* CaO, uniaxial ε_[110] = +2.4%, ε$_{⊥}$ = 0: PBE0 calculated minimum direct band gap 6.408 eV; vs experimental value: unstrained CaO (NaCl type, Fm-3m): smallest direct gap = 6.88 eV (single crystal, 2 K, direct gap at X point)
* Pb3SSeTe (P3m1): DFT (PBEsol) θ$_{D}$^el 204.5 K
* C2H10N2O5 (P21212), +0.8% biaxial strain in the (100) plane: HSE06+D3 average volume per atom 8 Å3/atom; vs experimental value: unstrained C2H10N2O5 (P21212): volume = 8.12 Å³/atom (diffraction)
* ZrCo$_{5}$ (F$\bar{4}$3m, #216), uniaxially strained by -2.4% along [111]: HSE06 hybrid DFT DOS within ~0.2 eV of E$_{F}$ 0.402 states/eV per atom, spin polarization near E$_{F}$ -11.28 %, maximum site-projected spin moment 1.884 μB
* U$_{2}$SbN$_{2}$ (P$\bar{3}$m1, #164): SevenNet-0 (machine-learned potential) arithmetic mean of the Voigt and Reuss shear moduli 41.30 GPa, aggregate Young's modulus Y (VRH) 108.9 GPa, C$_{11}$ 169.0 GPa, C$_{12}$ 100.1 GPa, C$_{13}$ 55.13 GPa, C$_{33}$ 151.4 GPa
* HfTiPd$_{2}$Ge$_{4}$ (P4mm, #99): HSE06 hybrid DFT average volume per atom 16 Å3/atom
* Li3PO4 (I-42m): AM05 calculated energy gap 6.2 eV; vs experimental value: Li3PO4 (γ, Pnma): band gap = 8.0 eV (single crystal)
* MgMn2HgSTe3 (Pm): DFT-LDA (remark: not the ground state) DOS within ~0.2 eV of E$_{F}$ 0.086 states/eV per atom, spin polarization near E$_{F}$ 35.55 %, maximum site-projected spin moment 4.598 μB
* C$_{7}$H$_{10}$N$_{2}$O$_{2}$ (P$\bar{1}$, #2), external pressure of 2 GPa: rVV10 (remark: without LO-TO splitting) top zone-centre optical mode 3133 cm^-1
* VWO5 (C2/c): HSE06 hybrid DFT DOS within ~0.4 eV of E$_{F}$ 0.319 states/eV per atom
* YbOCl (R$\bar{3}$m, #166): LAK (remark: 4f levels left out) hole effective mass m$_{h}$* harmonically averaged over directions 2.283 m_e
* Ag$_{4}$Ni$_{4}$Bi (I4/mmm, #139): r2SCAN meta-GGA formation energy 0.3 eV per atom
* Sr$_{4}$MgS$_{5}$ (I4/mmm, #139): TPSS calculated energy gap 2.4 eV
* Ba$_{3}$Fe$_{2}$GeO$_{9}$ (P$\bar{3}$m1, #164): PBEsol+SOC maximum site-projected spin moment 3.140 μB, max. abs. orbital moment on a single atom 0.019 μB
* CoPtPd2Si5 (P3m1): vdW-DF-cx DOS within ~0.2 eV of E$_{F}$ 0.377 states/eV per atom
* CoAgInSb (P2/m, #10): SevenNet-0 (machine-learned potential) average volume per atom 20 Å3/atom
* Zn$_{3}$In$_{2}$Se$_{6}$ (R3, #146): MS2 calculated energy gap 1.3 eV
* Ru2Al3 (I4/mmm), -1.5% biaxial strain in the (001) plane: OFR2 average volume per atom 13 Å3/atom
* NaFeP (P4/nmm, #129), external pressure of 4.5 GPa: r2SCAN-L average volume per atom 15 Å3/atom
* NaInHfF6 (P312), +2% biaxial strain in the (10-10) plane: PET-MAD-S 1.6 (machine-learned potential) ΔE vs. the undeformed cell 1.227 meV per atom, direction-averaged in-plane stress σ$_{ip}$ (positive for tension) 0.482 GPa
* Nb3VAu2 (Pm): r2SCAN meta-GGA DOS within ~0.4 eV of E$_{F}$ 0.680 states/eV per atom
* PdNb$_{2}$Se$_{6}$ (C2/m, #12), under biaxial strain of -1.5% in the (100) plane: OFR2 calculated energy gap 0.0 eV
* Pb$_{6}$SSe$_{4}$Te (P3m1, #156), under biaxial strain of +2.4% in the (0001) plane: N12 calculated minimum direct band gap 0.505 eV
* ScTa$_{2}$Ga$_{4}$ (I4/mmm, #139), with the lattice vectors of ScV$_{2}$Ga$_{4}$: HSE06 hybrid DFT K$_{0}$ 218 GPa